Simulation summary

We ran HSE06@PBE on AlIn2GaAs4 in P-42m and found that its calculated minimum direct band gap is 0.974 eV.
As measured, SiO2 (P3221) has a volume of 12.62 Å³/atom (diffraction). We ran LAK on α-quartz SiO2 in P3221 and found that its volume per atom is 12.5 Å^3/atom.
We ran PBE+U on BiNi7O12 in Cm and found that its maximum site-projected spin moment is 1.450 μB.
We ran DFT-PBEsol on Sc2GaAlO6 in Cm (uniaxial [100] strain of -0.75%) (remark: doubtful) and found that its hole effective mass mh* harmonically averaged over directions is 1.660 m₀.